Calculated properties

Crystal, Symmetry, Case, Theory, Remark, Mean atomic volume [Å3/atom], experimental value
CoAuAl, P3m1, -, EAM (force field), doubtful: it relaxed to a cell whose proportions differ from the given one's by over 8%, 15.0, -
TiSi2O6, C2, +1% uniaxial strain along [010], LAK, -, 14.3, -
ReWS3Se, P3m1, -, PBE+D3(BJ), -, 17.7, -
24R-SiC, -, under biaxial strain of -1.5% in the (0001) plane, Tersoff (force field), -, 10.1, "unstrained SiC (24-layer polytype, R3m): volume = 10.37 Å³/atom (diffraction)"
MgAl2O4, #160, under biaxial strain of -0.5% in the (0001) plane, LAK, -, 9.4, unstrained MgAl2O4 (Fd-3m): volume = 9.87 Å³/atom (diffraction)
In2GaAlP4, R3m, +1.2% uniaxial strain along [11-20], GFN1-xTB (tight binding), -, 24.0, -
zircon-type BTaO4, -, -, r2SCAN+D3(BJ), -, 8.8, volume = 8.82 Å³/atom (diffraction)
ordered W0.5Mo0.5O3, #123, at p = 4 GPa, AM05+U, -, 13.5, -
cubic perovskite BaPbO3, -, -, PET-MAD-S 1.6 (machine-learned potential), -, 15.9, BaPbO3 (C2/m): volume = 15.47 Å³/atom (diffraction)
RbSn2AsBr2, #187, -, PBE, -, 33.3, -
ordered Ge0.5Si0.5O2, #14, -, PBEsol, -, 8.7, -
CuAu-type NaBi, -, at p = 0.5 GPa, CHGNet 0.3.0 (machine-learned potential), -, 29.3, -
SrAgSF, #129, uniaxially strained by -3.6% along [001], PBEsol, -, 17.9, -
MnFe3, #123, under biaxial strain of +2% in the (100) plane, MEAM (force field), -, 12.1, -
ScYBiAlO6, #146, -, PBE, -, 12.7, -
Ba2SbTaO6, #225, at p = 5 GPa, SevenNet-l3i5 (machine-learned potential), -, 15.3, -
RhAl5, #38, -, MACE-MPA-0 (machine-learned potential), -, 15.0, -
rock-salt PdC, -, -, PBE, -, 10.9, -
InGa2N3, #8, uniaxially strained by -2% along [010], PW91, -, 13.1, -
white tin (Sn), -, -, PBEsol, -, 26.8, "volume = 27.06 Å³/atom (298 K, diffraction)"
Sn2GeTe3, #164, uniaxially strained by +2% along [0001], r²SCAN, -, 30.5, -
Sc2O3, #160, -, rigid-ion Morse (force field), -, 12.7, Sc2O3 (Ia-3): volume = 11.92 Å³/atom (diffraction)
Bh CoPt, -, at p = 6 GPa, PBEsol, -, 12.8, CoPt (P4/mmm) at ambient pressure: volume = 13.34 Å³/atom (diffraction)
W2CoPt, #25, -, SevenNet-l3i5 (machine-learned potential), -, 14.6, -
HfMoNi, #74, under biaxial strain of -0.5% in the (001) plane, PBEsol, -, 15.4, -
TiTa2Si6, #21, uniaxially strained by -0.8% along [100], PET-MAD-S 1.6 (machine-learned potential), -, 14.0, -
L12 PtNi3, Pm-3m, -, r²SCAN, -, 11.9, -
TiNb3Ru8Al4, #166, under biaxial strain of +2.4% in the (0001) plane, PBEsol, -, 14.6, -
Sn2AsBr, #38, at p = 1.5 GPa, rVV10, -, 27.9, -
Mo2S3Se, P3m1, -, GFN1-xTB (tight binding), doubtful: it relaxed to a cell whose proportions differ from the given one's by over 8%, 18.5, -
Ni4Ag5Sn3, #156, -, PBEsol, -, 15.6, -
orthorhombic NiSi, #62, under biaxial strain of -2% in the (010) plane, MACE-MPA-0 (machine-learned potential), -, 12.0, unstrained NiSi (Pnma): volume = 12.10 Å³/atom (diffraction)